melilite-type Eu₂MnSi₂O₇ by r²SCAN+U -> magnetic moment 0.8 μB/atom [measured: saturation moment per atom = 0.75 μB (powder, M(H) up to 9 T at 1.8 K)]
BaFe₂S₃ in #6 by r²SCAN -> magnetic moment 0.0 μB/atom
CuCrF₅ in #15 by r²SCAN+U -> magnetic moment 0.0 μB/atom
Ba2Fe2Ti4O13 in C2/m by r²SCAN+U -> magnetic moment 0.0 μB/atom
Mg3MnO2(BO3)2 in C2/m by r²SCAN+U -> magnetic moment 0.2 μB/atom
X1-gadolinium oxyorthosilicate by r²SCAN -> magnetic moment 0.0 μB/atom
sodium hexachlorotitanate(III) in #14 by r²SCAN+U -> magnetic moment 0.1 μB/atom
FeNbTe₃ in #11 by r²SCAN+rVV10 -> magnetic moment 0.0 μB/atom
ScV₂O₄ in #141 by r²SCAN -> magnetic moment 0.0 μB/atom
manganese dihydrogen diphosphate in #15 by r²SCAN+U -> magnetic moment 0.0 μB/atom
Na₂Cu₂Si₄O₁₁·2H₂O in #2 by r²SCAN -> magnetic moment 0.0 μB/atom
Tl₂U₃MoO₁₂ in #12 by r²SCAN+U -> magnetic moment 0.1 μB/atom